Simulation summary

orthorhombic P (elemental phosphorus) (space group No. 38)
functional: r2SCAN+rVV10
computed minimum direct energy gap: 1.26 eV
experiment: P (black phosphorus (orthorhombic), Cmce): band gap 0.33 eV (4.4 K, scanning tunneling spectroscopy)